DFT results

trigonal Cd2Zn2S3Te (P3m1, #156) was studied in Stillinger-Weber (force field), where its VRH shear modulus G equals 31.59 GPa, its polycrystalline Young's modulus (Hill) equals 84.26 GPa, its elastic constant C11 equals 143.2 GPa, its elastic constant C12 equals 65.78 GPa, its elastic constant C13 equals 61.34 GPa and its elastic constant C33 equals 106.5 GPa. orthorhombic PtIrSi2 (Pmn2_1, #31) (+1% biaxial strain in the (001) plane) was studied in DFT (PBEsol), where its calculated band gap E_g equals 0.0 eV. wurtzite aluminium antimonide (P6_3mc, #186) was studied in CHGNet 0.3.0 (machine-learned potential), where its elastic constant C44 equals 3.01 GPa, its ν_H equals 0.421, its empirical-model Hv equals 1.205 GPa, its isotropic aggregate V_P equals 3.777 km s⁻¹, its S-wave velocity of the polycrystalline material equals 1.392 km s⁻¹ and its elastic-constant Debye temperature T_D equals 151.4 K. Measurements on AlSb (F-43m) find a Poisson's ratio of 0.268 (isotropic average of measured elastic constants), a longitudinal speed of sound of 4.85 km/s (298 K), a transverse speed of sound of 2.84 km/s and a Debye temperature of 292 K (referred to 0 K). Measurements on AlSb (sphalerite, F-43m) find a microindentation hardness of 400 kgf/mm² (50 g load). Within DFT-LDA, rock salt titanium(IV) carbide is found to have a ν_H of 0.218, an isotropic aggregate V_P of 10.35 km s⁻¹, a S-wave velocity of the polycrystalline material of 6.216 km s⁻¹ and an elastic-constant Debye temperature T_D of 960.1 K. In the lab, TiC (Fm-3m) shows a Poisson's ratio of 0.19, a longitudinal speed of sound of 10.03 km/s (298 K), a transverse speed of sound of 6.1 km/s (ceramic, 96% dense, pulse-echo ultrasonic) and a Debye temperature of 940 K (from elastic constants, per gram-atom basis, average or preferred value).